Computed values

With GFN1-xTB (tight binding), we obtain for SnGe4Si [Imm2] (+1% biaxial strain in the (001) plane) a cell volume per atom of 25.4 Å³ per atom.
Calculations on Sc3In2N5 [#166] with PBE yield a lowest ω_opt(Γ) (< 0 if imaginary) of 79.57 cm^-1, a ⟨ε∞⟩ of 9.405 and an isotropically averaged refractive index n(λ → ∞) of 3.067.
With rSCAN, we obtain for K2TaSbO6 [P4/mmm] (+1% uniaxial strain along [110]) a me* of 0.25 m_0.
Calculations on InGaAl2P4 [#160] (-0.75% uniaxial strain along [0001]) with PET-OMat-S+D3(BJ) (machine-learned potential) yield a strain energy per atom of 0.579 meV/atom and a uniaxial tensile stress (negative in compression) of -1.101 GPa.
Measurements on unstrained Pr2CuO4 (I4/mmm) find a = 3.962, c = 12.214 Å (diffraction). With PBE, we obtain for T′-Pr2CuO4 (-0.5% biaxial strain in the (001) plane) a lattice constant a of 3.950 Å, a c lattice constant of 11.96 Å, a theoretical density of 7.284 g/cc, an average distance from each atom to its closest neighbor of 2.182 Å, a shortest Cu–X distance (X in the first shell) of 1.975 Å and a maximum distance from Cu to its first-shell neighbors of 1.975 Å.
With PBEsol, we obtain for Sr2TiSnO6 [#87] (-0.75% uniaxial strain along [001]) a mean lateral strain ε_lat of 0.229 %.
With PBEsol, we obtain for ReMoO6 [#123] (+0.8% biaxial strain in the (001) plane) a lattice constant a of 3.806 Å, a c lattice constant of 7.552 Å, a theoretical density of 5.740 g/cc, an average distance from each atom to its closest neighbor of 1.888 Å, a shortest Mo–X distance (X in the first shell) of 1.903 Å and a maximum distance from Mo to its first-shell neighbors of 1.914 Å.
With CHGNet 0.3.0 (machine-learned potential), we obtain for InGa2As3 [#119] (+1.6% biaxial strain in the (001) plane, other dimensions held) a lowest ω_opt(Γ) (< 0 if imaginary) of 39.58 cm^-1.
With LDA, we obtain for CsCaHfNbO6 [F-43m] a cell volume per atom of 13.3 Å³ per atom.
Calculations on La2RuSbO6 [#225] (on the lattice of La2RuMnO6) with PBE yield a N(E) within ~0.2 eV of EF of 0.233 states/eV per atom.
With rev-vdW-DF2, we obtain for Ga4P3 [R-3m] a theoretical density of 4.999 g/cc, an average distance from each atom to its closest neighbor of 2.506 Å, a lattice constant a of 3.692 Å, a c lattice constant of 31.39 Å and an average distance from the Ga site to the atoms in its nearest-neighbour shell of 2.561 Å.
Experiment gives InSe (gamma (layered), R3m) a highest zone-centre phonon of 227 cm⁻¹ (Raman). With LDA, we obtain for InSe [#140] (remark: without LO-TO splitting) a highest Γ-point phonon frequency of 236 cm^-1.
Experiment gives Ni3Ge (Pm-3m) a formation enthalpy of -117 kJ/mol. With PBE, we obtain for L12 Ni3Ge a ΔEf of -0.29 eV/atom.
Calculations on CaCdAsI [#25] (at 1 GPa) with r²SCAN (remark: doubtful) yield a directional harmonic mean hole mass ⟨1/mh*⟩⁻¹ of 1.747 m_0.
With PBE, we obtain for vacancy-ordered double perovskite Cs2SnBr6 [Fm-3m] a cell volume per atom of 38.4 Å³ per atom.
Calculations on Hf2ZrMoN4 [P3m1] (+2% biaxial strain in the (0001) plane) with PBEsol yield a cell volume per atom of 11.7 Å³ per atom.
With PBE, we obtain for AlGaP2 [#156] (-2% biaxial strain in the (0001) plane) a cell volume per atom of 20.2 Å³ per atom.
With PET-OMat-S (machine-learned potential), we obtain for WTiIr2Co4 [Amm2] a cell volume per atom of 12.7 Å³ per atom.
Calculations on InGa2Al2P5 [#160] with PET-OMat-S (machine-learned potential) yield a lowest ω_opt(Γ) (< 0 if imaginary) of 48.21 cm^-1.
Calculations on Ta2NbN3 [#44] (Imm2 order with 42% unlike pairs) with PET-OMAD-S (machine-learned potential) yield a cell volume per atom of 10.6 Å³ per atom.
Calculations on InTe [#194] with PBEsol (remark: without LO-TO splitting) yield a highest Γ-point phonon frequency of 147 cm^-1.
With Stillinger-Weber (force field), we obtain for Hg3SeTe2 [#20] a cell volume per atom of 31.8 Å³ per atom.
Measurements on PbTiS3 (tetragonal) find a density of 5.6 g/cm³ (experimental density). With rev-vdW-DF2, we obtain for PbTiS3 [#160] a lattice constant a of 3.590 Å, a c lattice constant of 29.70 Å, a theoretical density of 5.279 g/cc and an average distance from each atom to its closest neighbor of 2.534 Å.
Calculations on RuCo3Si4 [#146] (+3% biaxial strain in the (0001) plane, other dimensions held) with PBE (remark: doubtful) yield a strain energy per atom of 28.24 meV/atom.
With PBE, we obtain for Ba2ZrTiO6 [#25] a me* of 0.73 m_0.
Calculations on W2IrCo5 [#38] (on the lattice of Ta2IrCo5) with PBE yield a N(E) within ~0.2 eV of EF of 0.702 states/eV per atom, an electron spin polarization in an energy window around EF of -3.71 % and a maximum local spin moment of 0.660 μB.
With PET-MAD-S 1.6 (machine-learned potential), we obtain for Ga2AlAs3 [P3m1] a cell volume per atom of 22.8 Å³ per atom.
As measured, CrSb (P63/mmc) has a formation enthalpy of -6 kJ/mol, or -0.031 eV per atom (give or take 0.028, at 298 K, by direct synthesis calorimetry). With PBEsol, we obtain for zincblende CrSb a ΔEf of 0.77 eV/atom.
With WC, we obtain for Ni3Cu2Al5 [P4/mmm] (-1.5% uniaxial strain along [110]) (remark: doubtful: the k-mesh, or the interpolation on it, may be too coarse) a N(E) within ~0.2 eV of EF of 0.275 states/eV per atom.
Calculations on double perovskite Ca2MnReO6 with PBE+U yield a cell volume per atom of 12.3 Å³ per atom.
With GFN1-xTB (tight binding), we obtain for Al2PAs [#160] (-2.4% biaxial strain in the (0001) plane) a cell volume per atom of 20.7 Å³ per atom.
Calculations on Al3P2As [#156] with MACE-MPA-0 (machine-learned potential) yield a C44 of 36.33 GPa.